Simulation summary

Cd2Cr2O5 [C2/m, monoclinic] | r2SCAN+U | largest site-resolved magnetic moment: 2.45 Bohr magnetons | saturation magnetisation μ_0M_s: 0.00 T | magnetic energy difference ΔE = E_other − EFM (lowest-energy other order): -6 meV per magnetic atom
CrF6K2 [I4/mmm, tetragonal] | r2SCAN+rVV10 | relative mass loss Δm/m0 for the first F2 release step: 7.8 %
Cs2Pd3S4 [Fmmm, orthorhombic] | r2SCAN | volume per atom: 27.0 Å3/atom; vs lab value: Cs2Pd3S4 (C2/m): volume 25.94 Å³/atom (diffraction)
LiO4V2 [Cm, monoclinic] | r2SCAN | volume per atom: 10.3 Å3/atom; vs lab value: LiO4V2 (Fd-3m): volume 10.00 Å³/atom (295 K, diffraction)
MgFe2Cr3O8 [R-3m] | PBE+U | largest site-resolved magnetic moment: 3.69 Bohr magnetons | saturation magnetisation μ_0M_s: 0.00 T | magnetic energy difference ΔE = E_other − EFM (lowest-energy other order): -82 meV per magnetic atom
Cl6HgZn2 [C2/m, monoclinic], start: r²SCAN | G0W0 from r2SCAN | smallest direct energy gap from single-shot GW with r²SCAN orbitals and eigenvalues: 5.31 eV | minimum direct gap minus fundamental gap from G0W0 on top of r2SCAN: 0.14 eV
Co6MgSi6 [P6/mmm, hexagonal] | r2SCAN | E_form: -0.33 eV per atom
F4MnTl [C2/c, monoclinic] | r2SCAN | calculated E_gap: 1.42 eV
LiO2Ti [Fd-3m, cubic] | r2SCAN | total magnetic moment per atom: 0.03 μB per atom
NaO3Os [R-3, rhombohedral] | PBE | net magnetisation μ0M calculated with the PBE functional: 0.00 T
SeTaTe [P-3m1, trigonal] | r2SCAN+D4 | largest site-resolved magnetic moment: 0.42 Bohr magnetons | saturation magnetisation μ_0M_s: 0.13 T | magnitude of the spin polarisation P at the Fermi energy: 22 % | magnetic energy difference ΔE = E_other − EFM (lowest-energy other order): 0.0 meV per magnetic atom
Ca2HgO6Te [P-1, triclinic] | r2SCAN | density: 6.15 g/cm^3 | decomposition energy (negative if stable): 25 meV atom⁻¹ | cohesive energy of the solid: 4.35 eV per atom
TiNi3Rh3B3 [P63mc] | r2SCAN | E_form: -0.47 eV per atom
B2Co5Ti3 [P4/mbm, tetragonal], spin-restricted | r2SCAN | E_form: -0.47 eV per atom
N3WY [Pna21, orthorhombic] | HSE06 | calculated minimum vertical gap between the valence and conduction bands: 1.92 eV
CaPdSr [Pnma, orthorhombic] | r2SCAN | E_form: -0.49 eV per atom